crystal  symmetry  functional  result  expt.
KSbS2  C2/c  HSE  computed minimum direct band gap 2.33 eV  band gap = 1.67 eV (polycrystal, 300 K, database entry flagged as not calculated)
ordered Cd0.25Zn0.75S  P-43m, cubic  AMSET (r2SCAN's bands fitted to HSE06's, with spin-orbit coupling)  p-type Seebeck coefficient S (10¹⁹ cm⁻³, 300 K, AMSET) 378 uV/K; hole POP scattering rate at 300 K (undoped crystal) 79.9 per ps; POP share of the total hole scattering rate at 300 K (pure crystal) 83 %  -
CdMn2Br6  P-31m, trigonal  r2SCAN+U+rVV10  net magnetization 0.00 μB per atom  -
ilmenite-type calcium stannate  -  r²SCAN  maximum eigenvalue of the hole effective-mass tensor 4.12 mₑ; splitting between the top two valence bands at the VBM 0.22 eV; smallest vertical gap to the next band up among states near the conduction band edge 3.24 eV; smallest energy separation to the next band among states near the valence band maximum 0.00 eV  -